Within HSE06@PBE, Ag2PbGeSe4 [Ama2] (on the lattice of Ag2PbGeS4) is found to have a calculated minimum direct band gap of 1.448 eV.
Ag4GeCS6 [Cm] was studied in HSE06@PBE, where its calculated minimum direct band gap equals 1.536 eV.
BaCdBiF [P4/nmm, tetragonal] was studied in GW (G0W0@PBE), where its calculated minimum direct band gap equals 0.666 eV.
rock-salt SrS [Fm-3m] was studied in WC, where its calculated minimum direct band gap equals 2.885 eV. When it is measured, the smallest direct gap is 4.83 eV (NaCl type, single crystal, 2 K, direct gap at X point).
cubic CdF₂ was studied in HSE06@PBE, where its calculated minimum direct band gap equals 5.487 eV. As measured, it has a smallest direct gap of 8.7 eV.
Within DFT-PBE, CuCo₄AlSe₈ [F4̄3m, cubic] (ε_[111] = -1.5%, uniaxial) is found to have a calculated minimum direct band gap of 0.366 eV.
Within PBE+D3(BJ), Ag4FCl3 [P4/mmm] (+1% biaxial strain in the (110) plane, other dimensions held) is found to have a calculated minimum direct band gap of 1.990 eV.
Within PBE0, Cu₂Se [Pn3̄m, cubic] is found to have a calculated minimum direct band gap of 3.675 eV. In the lab, Cu2Se (fluorite, Fm-3m) shows a band gap of 1.2 eV (300 K, direct, uncertain).